Computed values

Task: estimate the GLLB-SC result for trigonal Zn2TeSe [P3m1].
Answer: electron effective mass 0.11 m₀

Task: estimate the PBE+D3(BJ) result for orthorhombic MoTaSe4 [Pmmn] (+3% biaxial strain in the (010) plane, other dimensions held) (remark: doubtful).
Answer: near-Fermi-level density of states (DOS, window half-width ≈ 0.4 eV) 0.475 states/eV per atom

Task: estimate the DFT (LDA) result for an ultrathin sheet of CdPSe3.
Answer: electron affinity χ 4.48 eV

Q: What does DFT-HSE06 give for monoclinic NiPS3 [C2/m] (-0.5% biaxial strain in the (001) plane)?
A: The calculated band-gap energy is 2.61 eV.
As measured, unstrained NiPS3 (monoclinic, C2/m) has a band gap of 1.6 eV (approximate).

Q: What does PBE+U give for orthorhombic VCo2O5 [Cmc21]?
A: The total magnetic moment per atom is 0.02 μ_B/atom.

Q: What does PBE+D3(BJ) give for PtTe [P63/mmc]?
A: The volume per atom is 21.4 Å^3/atom.
As measured, it has a volume of 19.93 Å³/atom (diffraction).

Q: What does Stillinger-Weber (force field) give for hexagonal Zn2HgS3 [P63mc]?
A: The elastic stiffness coefficient c44 is 21.98 GPa.

Q: What does DFT-PBEsol give for orthorhombic Ni4La3Si4 [Immm]?
A: The distance from Ni to its farthest first-shell neighbor is 2.363 Å.

Task: estimate the DFT-PBE result for orthorhombic GaInCu2O4 [Pnnm] (+1% biaxial strain in the (100) plane).
Answer: distance from Cu to its farthest first-shell neighbor 1.879 Å and ε⊥ (normal to the (100) plane) -0.854 %

Task: estimate the LDA+U result for SrCaCo2O5 [Pmmm] (-2.4% biaxial strain in the (001) plane).
Answer: total magnetic moment per atom 0.60 μ_B/atom

Task: estimate the DFT-PBEsol result for SnCdZn2O4 [Pm].
Answer: formation energy per atom -1.27 eV atom⁻¹

Task: estimate the PET-OMat-S (machine-learned potential) result for monoclinic CdMg7O8 [P2/m].
Answer: volume per atom 10.2 Å^3/atom

Q: What does DFT-PBE give for monoclinic Pb2SSe [P21/m] (+1.2% uniaxial strain along [001])?
A: The orientationally averaged effective hole mass (harmonic average) is 0.140 m₀, the E_strain is 0.616 meV/atom and the uniaxial stress σ (positive in tension) is 0.601 GPa.

Q: What does DFT-PBEsol give for monoclinic Ni2FeMn [C2/m] (+2% uniaxial strain along [100]) (remark: not the ground state)?
A: The total magnetic moment per atom is 1.40 μ_B/atom.

Q: What does DFT-r2SCAN give for trigonal Ga2InNAs2 [P3m1]?
A: The volume per atom is 20.6 Å^3/atom.

Q: What does GW (G0W0 from PBE) give for trigonal Mo2SSe3 [P3m1] (+3% shear strain between [1-100] and [11-20])?
A: The calculated band-gap energy is 1.04 eV.

Task: estimate the DFT-PBEsol result for orthorhombic NiCo3Fe4 [Cmmm] (remark: doubtful: it includes the strain energy of another functional's geometry).
Answer: formation energy per atom 0.03 eV atom⁻¹

Q: What does DFT-r2SCAN give for Ti2CGe MAX phase [P63/mmc]?
A: The volume per atom is 13.3 Å^3/atom.

Task: estimate the DFT-r2SCAN result for Y3TlP4 [Pm-3m].
Answer: near-Fermi-level density of states (DOS, window half-width ≈ 0.2 eV) 0.205 states/eV per atom, Hill shear modulus 45.35 GPa, E_VRH 115.3 GPa, elastic stiffness coefficient c11 177.4 GPa, elastic stiffness coefficient c12 37.02 GPa and elastic stiffness coefficient c44 33.61 GPa

Q: What does TPSS give for orthorhombic Au3Mn [Cmmm] (remark: not the ground state)?
A: The near-Fermi-level density of states (DOS, window half-width ≈ 0.2 eV) is 0.419 states/eV per atom, the avg. Fermi velocity vF is 6.166 10⁵ m/s, the near-EF spin polarization is -28.32 % and the maximum local spin moment is 4.000 Bohr magnetons.

Q: What does r²SCAN+rVV10 give for L12 Cu3Pd?
A: The volume per atom is 12.2 Å^3/atom.
In the lab, it shows a volume of 12.56 Å³/atom (diffraction).

Q: What does PET-MAD-S 1.6 (machine-learned potential) give for trigonal Ta4CN [P312] (-0.8% biaxial strain in the (11-20) plane)?
A: The E_strain is 2.501 meV/atom and the mean biaxial stress (tension positive) is -3.645 GPa.

Task: estimate the DFT-PBEsol result for WMo3 [P2/m] (-2.4% uniaxial strain along [001]) (remark: doubtful).
Answer: E_strain 10.77 meV/atom

Q: What does DFT-PBEsol give for tetragonal AlSc2YN4 [I4/mmm] (+1% uniaxial strain along [100])?
A: The volume per atom is 11.5 Å^3/atom.

Q: What does PBE+U give for rhombohedral V3Na2SeO8 [R-3m]?
A: The total magnetic moment per atom is 0.36 μ_B/atom.

Task: estimate the CHGNet 0.3.0 (machine-learned potential) result for monoclinic NbTaO5 [P2/m] (-0.5% biaxial strain in the (100) plane).
Answer: volume per atom 18.2 Å^3/atom

Task: estimate the DFT-PBEsol result for hexagonal In9NiCoK [P-6m2] (remark: doubtful: the k-mesh, or the interpolation on it, may be too coarse).
Answer: near-Fermi-level density of states (DOS, window half-width ≈ 0.4 eV) 0.324 states/eV per atom

Task: estimate the DFT-PBE result for TaNbN2 [P-6m2] (-2% biaxial strain in the (0001) plane).
Answer: lattice parameter a 2.913 Å, c lattice constant 5.651 Å, mass density 12.07 g/cm³, ⟨dNN⟩ 2.196 Å, min. Ta–1NN distance 2.196 Å and distance from Ta to its farthest first-shell neighbor 2.196 Å

Task: estimate the r²SCAN+rVV10 result for rhombohedral NbTi4Zr2N7 [R-3m] (+0.5% biaxial strain in the (0001) plane).
Answer: volume per atom 10.4 Å^3/atom

Task: estimate the PET-OMat-S (machine-learned potential) result for orthorhombic Ga2PAs [Pmn21].
Answer: incompressibility 66 GPa

Q: What does PBEsol+D3 give for cubic CsNaGeBr6 [F-43m]?
A: The volume per atom is 34.6 Å^3/atom.

Task: estimate the DFT (LDA) result for orthorhombic TaYPb2F12 [C222] (remark: doubtful).
Answer: orientationally averaged effective hole mass (harmonic average) 1.797 m₀